Computed values

* ordered NaAgSe$_{0.5}$Te$_{0.5}$ in P4mm: r2SCAN+D3(BJ) volume 23 Å³/atom
* SnMo2ReS8 in P3m1: PBE+D3(BJ) volume 18 Å³/atom
* barium titanium tin oxide Ba$_{3}$TiSn$_{2}$O$_{9}$ in P$\bar{3}$m1: SevenNet-l3i5 (machine-learned potential) volume 14 Å³/atom
* Hf$_{4}$CN$_{2}$ in Cmme, under an applied pressure of 2.5 GPa: DFT (PBEsol) volume 13 Å³/atom
* face-centered cubic elemental lithium, (111) biaxial strain, ε = +1%: PET-MAD-S 1.6 (machine-learned potential) volume 21 Å³/atom; vs measured: unstrained Li (Fm-3m): volume 21.35 Å³/atom (diffraction)
* Ga$_{5}$Al$_{2}$P$_{2}$As$_{5}$ in R3m: PET-MAD-S 1.6+D3(BJ) (machine-learned potential) volume 22 Å³/atom
* CaCo2Ge2 in I4/mmm: SevenNet-0 (machine-learned potential) volume 16 Å³/atom
* CoRuAl$_{2}$ intermetallic in Fm$\bar{3}$m: r2SCAN meta-GGA volume 12 Å³/atom
* Na$_{2}$PO$_{8}$I in P3: WC volume 28 Å³/atom
* Ni2GeSi in P21: PET-OMat-S (machine-learned potential) volume 12 Å³/atom
* Au$_{3}$Cu intermetallic in Pm$\bar{3}$m: DFT (PBEsol) volume 16 Å³/atom; vs measured: volume 15.58 Å³/atom (diffraction)
* ordered Ta$_{3}$Sn$_{0.5}$Ge$_{0.5}$ in Pm$\bar{3}$, (001) biaxial strain, ε = +1.5%: DFT (PBEsol) volume 18 Å³/atom